Calculated properties

DFT-r2SCAN predicts that Mg₆Pt₈ZnCd (No. 65) has a ΔE_f of -0.82 eV per atom.
MVS predicts that CdTe (No. 136) (+2.25% shear deformation between [001] and [110]) has an effective mass of electrons of 0.18 m_e. In experiments on unstrained CdTe (F-43m), the electron mass is 0.11 m_e (density-of-states).
SCAN+rVV10 gives Zr₂MnS₄ (No. 227) (FM ordering) a magnetic moment of 0.58 μB/atom.
PET-OMat-S (machine-learned potential) predicts that AgIrPt₄Al₈ (No. 10) has a cell volume per atom of 15.8 Å³ per atom.
DFT-PBEsol gives NaGaCr2O8 (C2/m) (+2.4% biaxial strain in the (100) plane) an effective mass of electrons of 2.30 m_e.
DFT-PBEsol predicts that Ga₄Y₃N₇ (No. 160) has a harmonic mean of the directional hole effective masses of 0.479 m_e.
DFT-PBEsol predicts that B₆Sb (No. 166) has a C13 of 52.66 GPa, a C33 of 306.8 GPa, a C44 of 133.0 GPa, a ν (Hill average) of 0.178, a polycrystalline longitudinal sound velocity of 8.985 km s⁻¹ and a transverse wave speed c_T in a polycrystalline solid of 5.621 km s⁻¹.
TASK gives CO₂ (No. 136) (under an applied pressure of 1.5 GPa) a calculated min. direct gap of 9.419 eV.
SevenNet-l3i5 (machine-learned potential) predicts that Ta₆MoW₄Rh (No. 44) has a ΔE_f of -0.21 eV per atom.
DFT-r2SCAN gives AuAlSe2 (R3m) a mass density of 6.141 g/cc, a mean NN distance of 2.438 Å, an a-axis lattice constant of 4.225 Å, a c-axis lattice parameter of 20.04 Å and an average of the 4 shortest interatomic distances from the Au site of 2.646 Å.
RPA@r²SCAN predicts that CuPo (No. 216) has a ΔE_f of 0.14 eV per atom.
DFT-r2SCAN predicts that Ni₃Au₄ (No. 139) (+1.2% [100] uniaxial strain) has a density of states within about 0.2 eV of the Fermi energy of 0.749 states/eV per atom, a spin polarization near the Fermi level of -30.08 % and a maximum site-projected spin moment of 0.653 μB.
HSEsol gives HfMoWN3 (Imm2) (at 5 GPa) a calculated E_g of 0.00 eV.
MACE-MPA-0+D3(BJ) (machine-learned potential) gives GaAs₅Se₆Te₃ (No. 156) (+3% biaxial strain parallel to (0001)) a strain energy per atom of 9.418 meV/atom and a mean in-plane normal stress in the tension-positive convention of 2.002 GPa.
OFR2 gives ZrTiPt₂Si₂ (No. 160) a ΔE_f of -1.03 eV per atom.
SevenNet-l3i5 (machine-learned potential) gives Ta₂VPd₉ (No. 123) a Hill shear modulus of 59.89 GPa, a Young's modulus (Voigt–Reuss–Hill average) of 161.8 GPa, a C11 of 247.1 GPa, a C12 of 145.4 GPa, a C13 of 150.6 GPa and a C33 of 242.0 GPa.
DFT-r2SCAN gives Sn₂Ge₂SSe₃ (No. 139) (under an applied pressure of 3 GPa) a cell volume per atom of 23.0 Å³ per atom.
r²SCAN+D3(BJ) gives MgHg₅S₆ (No. 155) a harmonic mean of the directional hole effective masses of 0.647 m_e.
DFT-r2SCAN gives Ag2HgGeO4 (Aem2) a cell volume per atom of 15.2 Å³ per atom.
rVV10 predicts that C₄H₇I₂NS₂ (No. 9) (under an applied pressure of 10 GPa) has a harmonic mean of the directional hole effective masses of 1.706 m_e.
PET-MAD-S 1.6 (machine-learned potential) predicts that MoWO₆ (No. 99) ((001) plane strained biaxially by -3%, remaining dimensions unchanged) has a minimum optical phonon frequency ω_min at the Γ point (imaginary modes negative) of -174.7 cm-1.
MACE-MPA-0 (machine-learned potential) predicts that Sn₂C₃ (No. 160) (under an applied pressure of 2 GPa) has a cell volume per atom of 13.7 Å³ per atom.
optPBE-vdW gives C20H8N2S4 (P21) a cell volume per atom of 12.3 Å³ per atom. In the lab, C20H8N2S4 (P21) shows a volume of 12.16 Å³/atom (298 K, diffraction).
WC gives PbBi₂O₆ (No. 162) a C33 of 70.11 GPa, a C44 of 35.40 GPa, a ν (Hill average) of 0.311, a polycrystalline longitudinal sound velocity of 3.879 km s⁻¹, a transverse wave speed c_T in a polycrystalline solid of 2.030 km s⁻¹ and a Debye temperature Θ_D from the average sound velocity of 266.9 K.
RPA@r²SCAN gives MgZrPdZn (No. 216) (remark: doubtful: it includes the strain energy of another functional's geometry) a ΔE_f of -0.48 eV per atom.
WC gives MnPd (No. 123) (remark: not the ground state) a magnetic moment of 2.20 μB/atom.
DFT-HSE06 gives K₂AuLiTe₂ (No. 12) a calculated min. direct gap of 2.481 eV and a median energy of optical transitions of 5.202 eV.
GFN1-xTB (tight binding) predicts that SiGe4 (R-3m) has a cell volume per atom of 23.8 Å³ per atom.
DFT-HSE06 gives SrO2 (I4/mmm) (at 3 GPa) a volumetric change of -3.379 %.
MACE-MPA-0 (machine-learned potential) gives RuPtCuAl6 (P4mm) a Hill shear modulus of 54.67 GPa, a Young's modulus (Voigt–Reuss–Hill average) of 142.6 GPa, a C11 of 222.4 GPa, a C12 of 45.02 GPa, a C13 of 75.89 GPa and a C33 of 261.3 GPa.
PET-OMat-S (machine-learned potential) gives Zn₃SiGe₂C₃S₃ (No. 157) (P31m chemical order, 67% hetero-pairs) a cell volume per atom of 15.1 Å³ per atom.
rVV10 predicts that CH₂ClI (No. 33) (+0.5% biaxial strain parallel to (001)) has a harmonic mean of the directional hole effective masses of 2.734 m_e, a strain energy per atom of 0.042 meV/atom and a mean in-plane normal stress in the tension-positive convention of 0.074 GPa.